DFT results

Within DFT-PBEsol, monoclinic Ba2Cu2O3 (barium copper oxide) (C2/m, No. 12) is found to have a G_VRH of 17.93 GPa, a Young's modulus E in the Hill approximation of 48.19 GPa, a Poisson's ratio from the Hill-averaged bulk and shear moduli of 0.344, an isotropic aggregate V_P of 3.806 km/s, a transverse sound velocity v_t of the polycrystalline aggregate of 1.855 km/s and a Debye temperature derived from elastic moduli of 226.8 K.

Within DFT-PBEsol, orthorhombic ZrInSb2 (zirconium indium antimonide) (Amm2, No. 38) is found to have an electrical resistivity at 300 K of 20 uOhm cm.

Within DFT-PBEsol, orthorhombic AlBN2 (Pmc2_1, No. 26) (ε_biax = -2.4% in the (100) plane) is found to have a calculated bandgap energy of 4.4 eV.

rhombohedral KN3 (potassium nitride) (R-3m, No. 166) was studied in HSE06+BSE, where its binding energy E_b of the lowest-energy direct exciton equals 4.085 eV and its excitation energy of the lowest-lying bright excitonic state equals 4.506 eV.

Within DFT-r2SCAN, tetragonal ordered Mg0.4Zn0.6S (I-4m2, No. 119) is found to have a total (electronic + ionic) dielectric constant of 8.

Cs2TiCl6 (Fm-3m) was studied in DFT-r2SCAN, where its mean atomic volume equals 31 Å3/atom. In experiments on Cs2TiCl6 (Fm-3m), the volume is 29.64 Å³/atom (diffraction).

rhombohedral Ba-Au-Cu compound Ba2AuCu (R3m, No. 160) (uniaxial strain ∥ [1-100]: +1.2%) was studied in DFT-PBEsol, where its lowest optical phonon frequency at Γ (imaginary shown as negative) equals 47.38 cm-1.

Within RPA@r2SCAN, Mo2RuNi (P4/mmm) is found to have a formation energy per atom of 0.0 eV atom⁻¹.

rhombohedral Ba-Ir-Cu compound Ba2IrCu (R3m, No. 160) (ε_biax = -0.75% in the (0001) plane) was studied in PET-OMAD-S (machine-learned potential) (remark: without LO-TO splitting), where its highest optical phonon frequency at Γ equals 203 cm-1.

Within DFT (LDA), orthorhombic Fe-Ga compound Fe3Ga (Immm, No. 71) (uniaxial strain ∥ [010]: +1%) is found to have a mean atomic volume of 11 Å3/atom. As measured, unstrained Fe3Ga (Pm-3m) has a volume of 12.45 Å³/atom (diffraction).

Within DFT-HSE06, tetragonal TiGeO4 (I4_1/a, No. 88) is found to have a calculated bandgap energy of 4.4 eV.

Within DFT-PBEsol, orthorhombic NiSi (Pnma, No. 62) (uniaxial strain ∥ [010]: +0.75%) is found to have an electron-phonon coupling constant λ of 0.196 and an electronic mean free path at T = 300 K of 16.24 nm.

Within DFT-r2SCAN, trigonal InGa3PSb3 (P3m1, No. 156) (uniaxially strained by -3% along [1-100], zero transverse strain) is found to have an electronic DOS in a window of about ±0.2 eV centered on the Fermi energy of 0.068 states/eV per atom, a ΔE vs. the undeformed cell of 7.756 meV/atom and a uniaxial stress (tension positive) of -3.014 GPa.

Within DFT-HSE06, Ti3Pd3GeSi2 (P-62m) is found to have an electronic DOS in a window of about ±0.2 eV centered on the Fermi energy of 0.377 states/eV per atom.

orthorhombic ordered Nb2Te0.5S0.5 (Imma, No. 74) was studied in rev-vdW-DF2 (remark: doubtful: it includes the strain energy of another functional's geometry), where its formation energy per atom equals -0.5 eV atom⁻¹.

Within optB86b-vdW, orthorhombic ordered VMo0.25W0.75 (Fmmm, No. 69) is found to have a calculated bandgap energy of 0.0 eV.

monoclinic Ba3SrZn2As2Sb2 (Pm, No. 6) was studied in DFT-r2SCAN, where its formation energy per atom equals -1.1 eV atom⁻¹.

monoclinic NaLi3Sr2O4 (sodium lithium strontium oxide) (Cm, No. 8) was studied in DFT-r2SCAN, where its transverse sound velocity v_t of the polycrystalline aggregate equals 3.450 km/s and its Debye temperature derived from elastic moduli equals 486.7 K.

orthorhombic MgAsTe (Pmn2_1, No. 31) was studied in DFT-PBEsol (remark: without LO-TO splitting), where its highest optical phonon frequency at Γ equals 271 cm-1.

trigonal TiW2CN2 (P3m1, No. 156) was studied in DFT-PBEsol, where its formation energy per atom equals -0.7 eV atom⁻¹.

Ge3Te4 (R-3m) was studied in rVV10 (remark: doubtful), where its electronic DOS in a window of about ±0.2 eV centered on the Fermi energy equals 0.641 states/eV per atom.

Ge6S2Se3Te (C2/m) was studied in optB88-vdW (remark: doubtful: it includes the strain energy of another functional's geometry), where its formation energy per atom equals -0.3 eV atom⁻¹.

CsRbAg2Te2 (P-3m1) was studied in SevenNet-0+D3(BJ) (machine-learned potential), where its mean atomic volume equals 35 Å3/atom.

Within PET-OMAD-S (machine-learned potential), SiTeS (I212121) is found to have a mean atomic volume of 27 Å3/atom.